ordered CoGe0.5Si0.5 (C2/m, no. 12), (100) surface, 11.6 Å film
functional: DFT-PBEsol
theoretical bandgap energy: 0.00 eV

Sb2Te3 (R-3m, no. 166), sheet, 2 layers
functional: r²SCAN+rVV10
theoretical bandgap energy: 0.51 eV
lab value: bulk Sb2Te3 (layered quintuple-layer structure, R-3m): band gap = 0.2 eV (scanning tunneling spectroscopy)

3C-SiC (F-43m, no. 216)
functional: HSE06@PBE
theoretical bandgap energy: 2.26 eV
lab value: band gap = 2.36 eV (3C, 300 K)

Co8Si2VGe (Pm, no. 6)
functional: DFT-PBE
theoretical bandgap energy: 0.00 eV

AgPb (Pm-3m, no. 221), (110) surface, 7.8 Å film
functional: DFT (r2SCAN)
theoretical bandgap energy: 0.00 eV

W2TiVS5Te3 (Cm)
functional: r²SCAN+D3(BJ)
theoretical bandgap energy: 0.00 eV

Zn5SSe2Te2 (R3m), (11-20) surface, 8.1 Å film
functional: DFT-PBEsol
theoretical bandgap energy: 1.83 eV

ZnSe
functional: PW91
theoretical bandgap energy: 1.11 eV
lab value: band gap = 2.82 eV (zincblende, 0 K)

Al4GeO8 (C2/m), (001) surface, 7.6 Å film
functional: DFT (r2SCAN)
theoretical bandgap energy: 2.24 eV

NaSbSe2 (Fd-3m)
functional: DFT-PBE
theoretical bandgap energy: 0.96 eV
lab value: NaSbSe2 (Fm-3m): band gap = 1.3 eV (298 K, approximate)

Ga2Al2P3As (Cm, no. 8), (010) surface, 9.8 Å film
functional: HSE06@PBE
theoretical bandgap energy: 1.64 eV

MgCdSSe (P3m1, no. 156)
functional: HSEsol
theoretical bandgap energy: 2.33 eV

Li2BiNbO6 (R-3, no. 148), (11-20) surface, 5.3 Å film
functional: HSE06@PBE
theoretical bandgap energy: 2.56 eV

cubic SrTiO3 (Pm-3m)
functional: DFT (LDA)
theoretical bandgap energy: 1.85 eV
lab value: band gap = 3.2 eV (298 K)

ordered Mg0.5Cd0.5S (P3m1, no. 156), (11-20) surface, 8.2 Å film
functional: DFT-PBEsol
theoretical bandgap energy: 2.49 eV

Ga2AlP3 (P3m1, no. 156), (11-20) surface, 5.8 Å film
functional: DFT (LDA)
theoretical bandgap energy: 0.50 eV

Li3Cl2I (I4/mmm, no. 139)
functional: hybrid DFT (HSE06)
theoretical bandgap energy: 5.69 eV

GaP
functional: SCAN
theoretical bandgap energy: 1.88 eV
lab value: band gap = 2.26 eV (approximate)

orthorhombic CsPbBr3 (Pnma)
functional: hybrid DFT (HSE06)
theoretical bandgap energy: 3.70 eV

Cd2SeTe (R3m), (11-20) surface, 4.5 Å film
functional: HSE06@PBE
theoretical bandgap energy: 2.65 eV

ordered In0.75Ga0.25Se (Cm, no. 8), sheet, 2 layers
functional: PBE+D3(BJ)
theoretical bandgap energy: 1.08 eV

PbSe, (110) film, about 9 Å thick, with Ge for the outermost Pb
functional: HSE06@PBE
theoretical bandgap energy: 1.13 eV

InS, sheet
functional: HSE06@PBE
theoretical bandgap energy: 2.82 eV

Al4AsPSb2 (Pm, no. 6)
functional: HSE06@PBE
theoretical bandgap energy: 1.32 eV